First-principles data

Al2 Se1 Te2 (Imm2, no. 44); r²SCAN+rVV10; net spin moment 0.00 Bohr magnetons per atom
Co10 Ge3 O16 (R-3m, no. 166); r²SCAN+U+rVV10; net spin moment 0.41 Bohr magnetons per atom
TlMgPO4·6H2O (Pmn21); r²SCAN+rVV10; net spin moment 0.00 Bohr magnetons per atom
MnCo3 (Fm-3m); r2SCAN; net spin moment 2.27 Bohr magnetons per atom; vs experiment: Co0.75Mn0.25 (alloy, Fm-3m): saturation moment per atom = 0.5 μB (magnetisation)
O6 Sr3 Te1 (P21/c, no. 14); r2SCAN; net spin moment 0.00 Bohr magnetons per atom
tantalum gallium arsenide Ta5Ga2As (I4/mcm, no. 140); r²SCAN+rVV10; net spin moment 0.00 Bohr magnetons per atom
strontium tantalum oxide SrTa8O14 (Pbam, no. 55); r2SCAN; net spin moment 0.00 Bohr magnetons per atom
Ti2NCl2 MXene; vdW-DF3-opt2; net spin moment 0.00 Bohr magnetons per atom
Ba3BiBr2 (Immm); r²SCAN+rVV10; net spin moment 0.00 Bohr magnetons per atom
FeCrTeO6 (P-421m); r2SCAN; net spin moment 0.00 Bohr magnetons per atom
niobium selenide Nb2Se3 (P21/m, no. 11); r2SCAN; net spin moment 0.00 Bohr magnetons per atom
Ag2 S1 Te1 (Cmc21, no. 36); r²SCAN+rVV10; net spin moment 0.00 Bohr magnetons per atom
aluminate sodalite Ca4Al6O12S; r²SCAN+rVV10; net spin moment 0.00 Bohr magnetons per atom
SrPd2Ga2 intermetallic (P4/nmm, no. 129); r2SCAN; net spin moment 0.00 Bohr magnetons per atom
La5AuIn2 intermetallic (I4/mcm, no. 140); r2SCAN; net spin moment 0.02 Bohr magnetons per atom
CsRuSe2 (C2/c); r2SCAN; net spin moment 0.00 Bohr magnetons per atom
potassium copper selenide KCu2Se2 (I4/mmm, no. 139); r²SCAN+rVV10; net spin moment 0.00 Bohr magnetons per atom
cobalt indium boride Co21In2B6 (Fm-3m, no. 225); r2SCAN; net spin moment 1.00 Bohr magnetons per atom
pyrochlore Lu2Mn2O7; r²SCAN+U; net spin moment 0.55 Bohr magnetons per atom; vs experiment: saturation moment per atom = 0.4727 μB (powder, 5 K, magnetization versus field)
Cu3 Se4 Si1 (I-42m, no. 121); r2SCAN; net spin moment 0.00 Bohr magnetons per atom
As2 Ba1 Mn2 O9 (C2, no. 5); r²SCAN+U (remark: the magnetic order is undecided); net spin moment 0.57 Bohr magnetons per atom
La2Sn3Bi3 intermetallic (Pmmm, no. 47); r²SCAN+rVV10; net spin moment 0.00 Bohr magnetons per atom
potassium lead titanium oxide K2Pb2Ti2O7 (P-3, no. 147); r2SCAN; net spin moment 0.00 Bohr magnetons per atom
titanium silicide Ti3Si (P42/n, no. 86); r2SCAN; net spin moment 0.00 Bohr magnetons per atom